hexagonal Rh (#194), +1% equibiaxial strain in (0001) | DFT-LDA | atomic volume: 13.5 A^3/atom; vs observed: unstrained Rh (Fm-3m): volume 13.75 Å³/atom (diffraction)
AgAlSe2 (P42/m) | r²SCAN | atomic volume: 29.9 A^3/atom; vs observed: AgAlSe2 (I-42d): volume 23.83 Å³/atom (diffraction)